DFT results

AgCuSn (space group I4/mmm) was studied in LDA, where its DOS near EF (about ±0.2 eV) equals 0.322 states/eV per atom.
Within PBE, wurtzite CdTe (space group P63mc) (-0.5% uniaxial strain along [0001]) is found to have an atomic volume of 36.2 Å3/atom. In experiments on unstrained CdTe (F-43m), the volume is 34.01 Å³/atom (diffraction).
Within r2SCAN, K6ZnSe4 (space group P63mc) (-0.75% biaxial strain in the (0001) plane) is found to have an atomic volume of 32.1 Å3/atom.
Ba2ZrTiO6 (space group Pmm2) (-0.75% biaxial strain in the (001) plane) was studied in PBE, where its E_strained − E_unstrained equals 1.644 meV atom⁻¹ and its ⟨σ∥⟩ (tension positive) equals -2.276 GPa.
Within PBEsol, Zn3S2Se (space group Cm, monoclinic) (uniaxial strain ∥ [100]: -2.4%) is found to have an atomic volume of 20.1 Å3/atom.
Within PBE+U, CrBaNO5 (space group Cm, monoclinic) is found to have a maximum spin magnetic moment on a single atom of 2.970 μB.
Within PET-MAD-S 1.6 (machine-learned potential), β-AlCo (+1% isotropic strain within the (110) plane) is found to have an atomic volume of 11.4 Å3/atom.
Within PET-OMAD-S+D3(BJ) (machine-learned potential), SbAlSe2Te (space group R3m, rhombohedral) (using the SbScSe2Te cell parameters) is found to have an elastic stiffness constant C44 of 15.89 GPa and a Poisson's ratio from the Hill-averaged bulk and shear moduli of 0.291.
the iron silicide Fe3Si (space group Pm-3m, cubic) was studied in PBE, where its DOS near EF (about ±0.2 eV) equals 0.737 states/eV per atom, its average vF equals 2.426 10⁵ m/s, its DOS spin polarization near EF equals -62.04 % and its maximum spin magnetic moment on a single atom equals 2.113 μB. Measurements on Fe3Si (DO3 ordered, Fm-3m) find an ordered moment of 1.35 μB (for Fe, polarized neutron diffraction).
NbTaAsP (space group Imm2, orthorhombic) (-2.4% isotropic strain within the (010) plane) was studied in r2SCAN, where its DOS near EF (about ±0.2 eV) equals 0.148 states/eV per atom, its E_strained − E_unstrained equals 17.99 meV atom⁻¹ and its ⟨σ∥⟩ (tension positive) equals -7.317 GPa.
Within PBE+D3(BJ), W2S3Se (space group P-3m1) is found to have a ΔE relative to the P3m1 configuration of 1.090 meV atom⁻¹.
Within rev-vdW-DF2, h-BN (space group P63/mmc) (+2% biaxial strain in the (0001) plane) (remark: doubtful) is found to have a mh* (harmonic average over directions) of 1.188 m₀ and an E_strained − E_unstrained of 22.55 meV atom⁻¹.
the cobalt platinum germanide Co4PtGe (space group P-6m2, hexagonal) was studied in MACE-MPA-0 (machine-learned potential), where its atomic volume equals 12.5 Å3/atom.
CsRbSnFI5 (space group Imm2) was studied in r2SCAN (remark: doubtful), where its mh* (harmonic average over directions) equals 0.963 m₀.
InAlO3 (space group R3) was studied in PBE, where its electron effective mass m* equals 0.26 m₀.
the hafnium tin oxide HfSn3O8 (space group I-42m, tetragonal) was studied in GW (G0W0@PBEsol), where its calculated direct gap Eg,dir equals 3.179 eV.
Within HSE06, MoSSe (space group P-3m1, trigonal) is found to have a calculated direct gap Eg,dir of 2.117 eV.
Within LDA, AlBN2 (space group P3m1, trigonal) is found to have a mh* (harmonic average over directions) of 0.857 m₀.
Within PBE, fcc Fe (space group Fm-3m) (remark: not the ground state) is found to have an elastic stiffness constant C12 of 148.6 GPa, an elastic stiffness constant C44 of 184.8 GPa, a Poisson's ratio from the Hill-averaged bulk and shear moduli of 0.227, a polycrystalline longitudinal sound velocity of 6.740 km s⁻¹, a polycrystalline transverse sound velocity of 4.005 km s⁻¹ and a ΘD (elastic) of 602.6 K. In the lab, Fe (Fm-3m) shows a C12 of 122 GPa (fcc, 1428 K) and a C44 of 77 GPa (fcc, 1428 K). In the lab, Fe (Im-3m) shows a Poisson's ratio of 0.289 (averaged from the elastic constants by Kröner's method, at room temperature, by resonant ultrasound spectroscopy, on a single crystal), a longitudinal speed of sound of 5.95 km/s (polycrystal, 295 K) and a transverse speed of sound of 3224 m/s (293 K, soft iron). In the lab, Fe (phase not stated) shows a Debye temperature of 470 K (low temperature limit).
Within LDA, NaLaTi2O6 (space group Pmm2) (at 7.5 GPa) is found to have an atomic volume of 10.9 Å3/atom.
Within r2SCAN+rVV10, ReNbS2Se2 (space group P-6m2, hexagonal) (-3% isotropic strain within the (0001) plane) is found to have a DOS near EF (about ±0.2 eV) of 0.766 states/eV per atom.
the tin magnesium oxide Sn3MgO4 (space group Amm2, orthorhombic) (+0.8% isotropic strain within the (001) plane) was studied in PBE+D3(BJ), where its calculated direct gap Eg,dir equals 1.982 eV.
ZnMgSiGeO6 (space group R3, rhombohedral) (+3% isotropic strain within the (0001) plane) was studied in r2SCAN, where its electron effective mass m* equals 0.32 m₀.
the zirconium titanium oxide ZrTi3O8 (space group C222, orthorhombic) was studied in WC, where its electron effective mass m* equals 0.66 m₀.
Within SevenNet-l3i5 (machine-learned potential), the hafnium zirconium oxide Hf3ZrO8 (space group P-42m, tetragonal) is found to have an atomic volume of 11.4 Å3/atom.
In2PAs (space group Ama2, orthorhombic) was studied in PBEsol, where its atomic volume equals 26.8 Å3/atom.
the titanium platinum palladium silicide Ti2PtPdSi4 (space group Pm, monoclinic) (uniaxial strain ∥ [010]: +2%) was studied in r2SCAN, where its d_max from Ti to its first coordination shell equals 2.827 Å and its ⟨ε⊥⟩ equals -0.795 %.
B2NAs (space group P-6m2, hexagonal) (using the B2NP cell parameters) was studied in rev-vdW-DF2 (remark: without LO-TO splitting), where its highest optical phonon frequency at Γ equals 1371 cm^-1.
Within PBE0, CuPt-ordered GaInAs2 is found to have a calculated band-gap energy of 1.11 eV. In the lab, Ga0.5In0.5As (alloy, F-43m) shows a band gap of 0.72 eV (polycrystal, 300 K, direct, n = 5e16 to 2.5e18 cm-3, photoconductivity).
the magnesium aluminum tin oxide MgAl2SnO6 (space group P-3m1, trigonal) (-2% isotropic strain within the (0001) plane) was studied in PBE+D3(BJ), where its length of lattice vector a equals 3.038 Å, its c equals 13.89 Å, its theoretical density equals 4.381 g cm⁻³, its nearest-neighbor distance averaged over all atoms equals 1.877 Å, its distance from magnesium to the closest atom in its first coordination shell equals 2.078 Å and its d_max from Mg to its first coordination shell equals 2.078 Å.
Within SevenNet-l3i5 (machine-learned potential), the lithium scandium iron oxide LiScFe2O4 (space group P4/mmm, tetragonal) is found to have an atomic volume of 11.4 Å3/atom.
Fe9Co7 (space group Pm-3m) (-1.6% uniaxial strain along [110]) was studied in MACE-MPA-0 (machine-learned potential), where its atomic volume equals 11.6 Å3/atom.